DFT results

La₃In (#194); vdW-DF; cell volume per atom 35 Å³ per atom [experiment: La3In (Pm-3m): volume 32.88 Å³/atom (diffraction)]
MgGeO₂ (#129); rVV10; cell volume per atom 16 Å³ per atom